Computed values

When 1T-CrTe2 in P-3m1, No. 164 is calculated with BLYP, the formation energy is -0.18 eV/atom.
Experimentally, Cs2AgSbCl6 (Fm-3m) has a = 10.701 Å (powder X-ray diffraction). We ran DFT-r2SCAN on Cs2AgSbCl6 double perovskite in Fm-3m, No. 225 and found that its lattice constant a is 10.710 Å.
Experiment gives CaTe (Fm-3m) a bulk modulus of 41.8 GPa (high-pressure X-ray diffraction). We ran optB88-vdW on rock salt CaTe and found that its bulk modulus is 40 GPa.
In experiments on LiNbO3 (R3c), the bulk modulus is 112 GPa. When ferroelectric LiNbO3 is calculated with PBE+D3, the bulk modulus is 115 GPa.